thenardite-type Ag2SO4
functional: SevenNet-l3i5 (machine-learned potential)
volume per atom: 15 A^3/atom
measured: volume = 13.40 Å³/atom (diffraction)

Cd2Zn3Se4Te in No. 44
functional: Stillinger-Weber (force field)
remark: without LO-TO splitting
maximum zone-center phonon frequency (no LO-TO splitting): 323 cm⁻¹

GaAlNAs in No. 156
functional: LDA
remark: doubtful: it includes the strain energy of another functional's geometry
formation energy per atom: -0.6 eV per atom

HfZr2TiN2 in Amm2, (010) surface, 11.4 Å film
functional: GGA-PBEsol
surface energy per unit area: 2.4 J m⁻²

GeSiO4 in Pc, (010) surface, 7.1 Å film
functional: rigid-ion Morse (force field)
remark: doubtful
surface energy per unit area: 2.0 J m⁻²

WTi3Si4 in No. 25
functional: LDA
density of states N(E) averaged over approximately EF ± 0.4 eV: 0.591 states/eV per atom

rock-salt InN(1 1 0) surface in No. 225, 11.5 Å thick film
functional: GGA-PBE
remark: doubtful: it includes the strain energy of another functional's geometry
surface energy per unit area: 1.4 J m⁻²

In2GaP3 in No. 8
functional: GGA-PBEsol
remark: doubtful: it relaxed to a cell whose proportions differ from the given one's by over 8%
volume per atom: 24 A^3/atom

BiSbSeTe2 in No. 160, nanosheet, 2 monolayers
functional: r²SCAN+D3(BJ)
calculated lowest direct band-gap energy E_dir: 0.624 eV

SnSb in No. 119
functional: MACE-MPA-0 (machine-learned potential)
volume per atom: 28 A^3/atom
measured: SnSb (Fm-3m): volume = 28.79 Å³/atom (diffraction)

TaNbMoP3 in No. 146, sulfur-for-phosphorus substitution, 1/12 substitution
functional: GGA-PBEsol
substitutional energy: 0.1 eV

GeSc2S4 in I-4m2, (100) surface, 7.8 Å film
functional: HSE
E_vac − E_VBM: 5.0 eV

alpha-PtO2 in P-3m1, sheet, 2 layers
functional: GLLB-SC
direction-averaged hole mass mh (harmonic mean): 2.054 m₀

Ga4AlPAs4(1 0 0) surface in No. 44, 8.0 Å thick film
functional: PBEsol+D3
E_vac − E_VBM: 5.1 eV

alpha-CdSO4 in Pmn21
functional: GGA-PBE
formation energy per atom: -1.3 eV per atom
measured: formation enthalpy = -933.2 kJ/mol (powder, standard thermochemical table)

MnFeGaBi(1 0 0) surface in No. 31, 4.1 Å thick film
functional: GGA-PBEsol
mean nearest-neighbour (NN) spacing: 2.530 Å
geometric slab thickness excluding atomic radii: 3.462 Å
minimum distance between any two atoms: 2.468 Å

Cu5Al in C2/m
functional: GGA-PBE
lattice parameter a: 13.15 Å
lattice constant b: 2.702 Å
c-axis length: 4.377 Å
volumetric mass density: 7.668 g/cc
mean nearest-neighbour (NN) spacing: 2.563 Å
angle β between the conventional lattice vectors a and c: 106.3 deg

alpha-CsCl(1 1 0) surface in No. 221, 17.2 Å thick film
functional: GGA-PBEsol
CBM depth below vacuum: 0.9 eV

WSiC2 in P3m1
functional: PET-OMat-S (machine-learned potential)
remark: without LO-TO splitting
maximum zone-center phonon frequency (no LO-TO splitting): 769 cm⁻¹

NbGaC2(11-20) surface in No. 164, 7.0 Å thick film
functional: GGA-PBE
density of states N(E) averaged over approximately EF ± 0.2 eV: 0.252 states/eV per atom

GaAlN2 in R3m, (11-20) surface, 4.7 Å film
functional: GGA-PBEsol
CBM depth below vacuum: 4.0 eV

Al3As2Sb in Imm2, (100) surface, 4.1 Å film
functional: HSE
calculated lowest direct band-gap energy E_dir: 2.573 eV

Rb3TlGa4Se4Te4 in C222
functional: GGA-PBEsol
volumetric mass density: 5.491 g/cc
mean nearest-neighbour (NN) spacing: 2.730 Å
lattice parameter a: 11.56 Å
lattice constant b: 12.10 Å
c-axis length: 6.771 Å
avg. distance from Tl to its 10 NNs: 3.504 Å

AlIn5N6 in No. 157
functional: r²SCAN
highest Gamma-point phonon wavenumber of the calculated cell: 668.5 cm⁻¹
formation energy referenced to the P63mc phases of AlN and InN: 18.75 meV atom⁻¹

Hf3ZrS8 in No. 10, nanosheet, 1L nanosheet
functional: PBE+D3(BJ)
E_vac − E_VBM: 6.4 eV

MoN in P31c, neutral N vacancy (site 2 of 2), 48-atom cell
functional: r²SCAN
density of states N(E) averaged over approximately EF ± 0.4 eV: 0.369 states/eV per atom

MgO(0 0 1) surface, 12.6 Å thick film
functional: GGA-PBE
remark: doubtful: it includes the strain energy of another functional's geometry
surface energy per unit area: 0.8 J m⁻²
measured: surface energy = 1.15 J/m² ((001) face, extrapolated to 0 K)

Ge5C(1 0 0) surface in No. 119, H-capped slab of thickness 7.5 Å
functional: GGA-PBEsol
remark: doubtful
density of states N(E) averaged over approximately EF ± 0.2 eV: 0.030 states/eV per atom

Ga5P2As2Sb in No. 8
functional: GGA-PBEsol
lattice parameter a: 13.27 Å
lattice constant b: 4.002 Å
c-axis length: 9.790 Å
volumetric mass density: 5.009 g/cc
mean nearest-neighbour (NN) spacing: 2.401 Å
angle β between the conventional lattice vectors a and c: 119.5 deg

ε-GaSe, nanosheet, 2 monolayers
functional: PBE+D3(BJ)
mean nearest-neighbour (NN) spacing: 2.461 Å
distance between the outermost atomic planes: 12.76 Å
average spacing between neighboring layers: 7.947 Å

Li2TaNbO6 in No. 146
functional: GGA-PBEsol
G_VRH: 78.72 GPa
VRH-averaged elastic modulus E: 195.5 GPa
formation energy referenced to the R3c phases of LiTaO3 and LiNbO3: 1.352 meV atom⁻¹
Poisson's ratio (Voigt–Reuss–Hill average): 0.241
aggregate compressional wave velocity VP: 6.184 km/s
vt (polycrystal): 3.610 km/s

cubic Mg2Ge(1 1 1) surface, 7.3 Å thick film
functional: GGA-PBE
calculated band gap: 0.7 eV
measured: bulk Mg2Ge (antifluorite, Fm-3m): band gap = 0.54 eV (298 K, indirect)